Simulation summary

PET-OMat-S (machine-learned potential) gives ordered Hf₀.₂₅Zr₀.₂₅Ti₀.₅O₂ [C222] ((001) biaxial strain, ε = +1.5%) a V/N of 13 Å3/atom. PET-OMAD-S (machine-learned potential) predicts that ordered Hf₀.₂₅Zr₀.₇₅O₂ [P-4m2] ((001) biaxial strain, ε = -4.5%) has a V/N of 10 Å3/atom. PET-OMat-S+D3(BJ) (machine-learned potential) gives Sb₃Al₃PAs₅ [P3m1] a V/N of 27 Å3/atom. PBEsol gives Nb₂HfN₃ [I4/mmm] ((110) biaxial strain, ε = +0.5%) a V/N of 11 Å3/atom. r2SCAN predicts that Hf₄PbSrBa₂O₁₂ [I4/mmm] has a V/N of 14 Å3/atom. PBEsol gives GaN (gallium nitride) (under 12 GPa pressure) a V/N of 11 Å3/atom. In the lab, GaN (P63mc) at ambient pressure shows a volume of 11.52 Å³/atom (diffraction). PBEsol gives Al5GaN6 [P31m] (-3% uniaxial strain along [0001]) a V/N of 10 Å3/atom. PBE+D3(BJ) gives WS₂ (tungsten disulfide) [P6₃/mmc] (uniaxial strain ε = +4.5% along [1-100]) a V/N of 18 Å3/atom. When unstrained WS2 (P63/mmc) is measured, the volume is 17.68 Å³/atom (diffraction). PBEsol predicts that FeLaSi [P4/nmm] (under 10 GPa pressure) has a V/N of 17 Å3/atom. PBEsol predicts that AlGa₂NAs₂ [P3m1] has a V/N of 18 Å3/atom. PBEsol gives InP (indium phosphide) a V/N of 25 Å3/atom. When it is measured, the volume is 25.27 Å³/atom (diffraction). rVV10 predicts that ordered PdTe₀.₅Se₀.₅S [P2₁] has a V/N of 23 Å3/atom. PET-MAD-S 1.6 (machine-learned potential) gives Mo₂Zr₂C₃Si [P6₃mc] (uniaxial strain ε = +1.5% along [1-100]) a V/N of 13 Å3/atom. PBEsol gives RuHfSnPbO₆ [F-43m] a V/N of 13 Å3/atom. rev-vdW-DF2 gives ordered W₀.₅Mo₀.₅S₁.₇₅Se₀.₂₅ [P3m1] (under 0.5 GPa pressure) a V/N of 18 Å3/atom. LDA gives ordered GeZr₀.₅Ti₀.₅O₃ [P4mm] a V/N of 12 Å3/atom. PBE predicts that AlRuLa₂O₆ [P4/mmm] (under 5 GPa pressure) has a V/N of 12 Å3/atom. LDA predicts that Al₅AgMoW [P4/mmm] ((100) biaxial strain, ε = +1.2%) has a V/N of 15 Å3/atom. MACE-MPA-0 (machine-learned potential) gives ordered Sn₀.₃₇₅Si₀.₁₂₅Ge₀.₅ [P-43m] ((001) biaxial strain, ε = -1.2%) a V/N of 27 Å3/atom. MACE-MPA-0+D3(BJ) (machine-learned potential) gives SnZrBa₂O₆ [P4/mmm] ((110) biaxial strain, ε = +1.2%) a V/N of 15 Å3/atom. GFN1-xTB (tight binding) predicts that HfZrTi2S8 [Pm] (remark: doubtful: it relaxed to a cell whose proportions differ from the given one's by over 8%) has a V/N of 19 Å3/atom. PBE predicts that ZnGeN₂ (zinc germanium nitride) [P3m1] has a V/N of 12 Å3/atom. In the lab, ZnGeN2 (Pna21) shows a volume of 11.40 Å³/atom (diffraction). EAM (force field) gives WTa [Cmmm] (uniaxial strain ε = -4.5% along [010]) a V/N of 17 Å3/atom. r²SCAN+D3(BJ) predicts that wurtzite zinc selenide has a V/N of 22 Å3/atom. Experiment gives ZnSe (P63mc) a volume of 22.39 Å³/atom (diffraction). PBE gives rock-salt TiN [Fm-3m] (+1.5% uniaxial strain along [110]) a V/N of 10 Å3/atom. When unstrained TiN (Fm-3m) is measured, the volume is 9.49 Å³/atom (diffraction). MACE-MPA-0 (machine-learned potential) gives palmierite-type Nb₂Ba₃O₈ (uniaxial strain ε = +1.5% along [1-100]) a V/N of 19 Å3/atom. In the lab, unstrained Nb2Ba3O8 (R-3m) shows a volume of 17.29 Å³/atom (diffraction). PBE+D3(BJ) predicts that In4Te2SeS [P3m1] (-3% biaxial strain in the (0001) plane) has a V/N of 30 Å3/atom. PET-OMat-S (machine-learned potential) predicts that AuIn₂Ag [Cmmm] has a V/N of 22 Å3/atom. MACE-MPA-0 (machine-learned potential) predicts that FeCo [Cmm2] ((010) biaxial strain, ε = +1.5%) has a V/N of 12 Å3/atom. As measured, unstrained FeCo (Pm-3m) has a volume of 11.66 Å³/atom (diffraction). PBEsol predicts that ZnMg₅O₆ [P-3m1] has a V/N of 9 Å3/atom. PET-OMat-S (machine-learned potential) gives WSnS4 [Imma] (+0.5% uniaxial strain along [010]) a V/N of 24 Å3/atom. PBEsol predicts that GaIn₂PAs₂ [Cm] (uniaxial strain ε = +1% along [001]) has a V/N of 25 Å3/atom.